γ''-iron mononitride was studied in DFT (PBEsol), where its mean density of states in a window of roughly ±0.2 eV centred on E$_{F}$ equals 0.676 states/eV per atom, its Fermi velocity averaged over the Fermi surface equals 3.601 10⁵ m/s, its polycrystalline shear modulus in the Voigt-Reuss-Hill approximation equals 77.71 GPa, its Young's modulus E in the Hill approximation equals 214.7 GPa, its elastic stiffness c11 equals 364.0 GPa and its elastic stiffness c12 equals 270.7 GPa.
Within vdW-DF-cx, Ca$_{4}$BiTe$_{2}$Br (Cccm) is found to have a calculated band-gap energy of 0.65 eV.
C$_{16}$H$_{4}$F$_{10}$N$_{4}$ (P$\bar{1}$) (at p = 2 GPa) was studied in r²SCAN+D3(BJ), where its a-axis lattice constant equals 4.665 Å, its lattice constant b equals 6.835 Å, its length of lattice vector c equals 10.30 Å, its volumetric mass density equals 2.251 g/cm^3, its average nearest-neighbor distance ⟨d$_{NN}$⟩ equals 1.279 Å and its shortest H–X distance (X in the first shell) equals 1.078 Å. Experiment gives C16H4F10N4 (P-1) a = 4.881, b = 7.116, c = 10.683 Å (single crystal, 100 K, single-crystal X-ray diffraction, on the paper's own axes).
Within DFT (PBEsol), Lu$_{2}$NbVO$_{8}$ (I$\bar{4}$m2) is found to have an E$_{form}$ of -3.04 eV/atom.
Within PET-OMat-S (machine-learned potential), HgMgSeTe (Pmn2$_{1}$) is found to have an E$_{form}$ of -0.64 eV/atom.
Sr2CrTaO6 (Fm-3m) (spins ferromagnetic) was studied in DFT (PBEsol), where its E$_{form}$ equals -2.92 eV/atom.
Within SCAN, K$_{2}$Cu$_{2}$STe (Amm2) is found to have an E$_{form}$ of -0.74 eV/atom.
D019 MoCo$_{3}$ was studied in MACE-MPA-0 (machine-learned potential), where its V/N equals 11.6 Å3/atom. In experiments on it, the volume is 11.69 Å³/atom (diffraction).
Within vdW-DF-C09, MoGa (I4$_{1}$/amd) is found to have a calculated band-gap energy of 0.00 eV.
Ti2Co (I4/mcm) was studied in MS-B86bl, where its E$_{form}$ equals -0.27 eV/atom.
Within r2SCAN meta-GGA, Zn$_{3}$Cd$_{3}$S$_{5}$Se (P1) is found to have an E$_{form}$ of -0.86 eV/atom.
stannite Cu2HgSiTe4 (I-42m) (-1% uniaxial strain along [100]) was studied in HSE06 hybrid DFT, where its calculated lowest direct bandgap equals 0.863 eV, its strain-induced change in total energy equals 0.381 meV/atom and its applied uniaxial stress (σ > 0 for tension) equals -0.361 GPa.
ordered Rb$_{0.8}$Cs$_{0.2}$H (R$\bar{3}$m) was studied in DD-r²SCANH, where its calculated band-gap energy equals 5.07 eV.
ZrPt$_{2}$Ni (I4/mmm) was studied in BEEF-vdW, where its E$_{form}$ equals -0.82 eV/atom.
CoGeO3 (R32) was studied in HSE06 hybrid DFT, where its V/N equals 9.7 Å3/atom. In the lab, CoGeO3 (C2/c) shows a volume of 11.11 Å³/atom (diffraction).
Within TASK, Al$_{2}$CF$_{2}$ (R$\bar{3}$m) is found to have a conduction-band effective mass of 0.54 m₀.